Computed values

1. Nb1 Se6 Te2 W3 in No. 187, uniaxially strained by +1.6% along [1-100], zero transverse strain: mBEEF calculated band gap Eg 0.0 eV
2. Sr2ScO3F in P4/nmm: HSE06 hybrid DFT calculated band gap Eg 5.2 eV; vs measured: Sr2ScO3F (K2MgF4-type layered perovskite, I4/mmm): band gap = 5.38 eV (powder, diffuse reflectance spectroscopy)
3. beta-SnSe in Cmcm, +3% biaxial strain in the (001) plane: M06-SX calculated band gap Eg 0.7 eV; vs measured: unstrained SnSe (Pnma): band gap = 0.88 eV (polycrystal, 95% dense, UV-Vis-NIR reflectance)
4. Ta3CrAl2C2 (tantalum chromium aluminum carbide) in No. 156: HSE06 hybrid DFT calculated band gap Eg 0.0 eV
5. Cd5MgTe5S in Cm: HSE06 hybrid DFT calculated band gap Eg 0.3 eV
6. NbWC2 in Pmm2, +1% uniaxial strain along [100]: r2SCAN meta-GGA calculated band gap Eg 0.0 eV
7. monoclinic SrAl2O4, (010)-plane biaxial strain: -1.5%, cell clamped out of plane: revM11 calculated band gap Eg 11.7 eV; vs measured: unstrained SrAl2O4 (P21): band gap = 6.5 eV
8. HgScAlSe2Te2 in C2, on the lattice of HgAlGaSe2Te2: r2SCAN meta-GGA calculated band gap Eg 1.2 eV
9. Ti6MgS2 (titanium magnesium sulfide) in No. 189: PBEsol+DMFT calculated band gap Eg 0.0 eV
10. C18H10F3NO6S4 in No. 2, pressure: 1 GPa: M06-HF calculated band gap Eg 6.7 eV
11. Sr2Pt3LiSb4 (strontium platinum lithium antimonide) in No. 115: HISS+SOC calculated band gap Eg 0.0 eV
12. TaSn2Se6 (tantalum tin selenide) in No. 12: HSE06+D3(BJ) calculated band gap Eg 0.0 eV
13. Al1 Ba1 F1 O4 Sr2 in No. 140: HSE06 hybrid DFT calculated band gap Eg 6.1 eV
14. CaBeSe2 (calcium beryllium selenide) in No. 122: HSE06 hybrid DFT calculated band gap Eg 3.3 eV
15. S1 Sn5 Te4 in No. 44, (100)-plane biaxial strain: +1.5%: HSE06 hybrid DFT calculated band gap Eg 0.3 eV
16. HfZrTi2O8 (hafnium zirconium titanium oxide) in No. 111: DSH calculated band gap Eg 4.8 eV
17. KBa2O6Br in Fm-3m: PBE0 calculated band gap Eg 4.1 eV
18. MnVPt6Ni intermetallic in No. 42: PBEsol+DMFT calculated band gap Eg 0.0 eV
19. VCo5Ga6 in Immm, +2% biaxial strain in the (010) plane: PBEsol+DMFT calculated band gap Eg 0.0 eV
20. Nb2 S1 Se1 Te2 in No. 156, P3m1 ordering, 10% unlike pairs: r2SCAN meta-GGA calculated band gap Eg 0.0 eV
21. Li2MnZrSe4 (lithium manganese zirconium selenide) in No. 10, AFM, alternating (010) planes: HSE06 hybrid DFT calculated band gap Eg 0.8 eV
22. Al1 As2 In2 Sb1 in No. 164, (0001)-plane biaxial strain: -1.5%: HSE06 hybrid DFT calculated band gap Eg 0.0 eV
23. MgS (magnesium sulfide) in No. 160: HISS calculated band gap Eg 5.1 eV
24. Ge2 N8 Si3 Sn1 in No. 9: DD-r²SCANH calculated band gap Eg 5.1 eV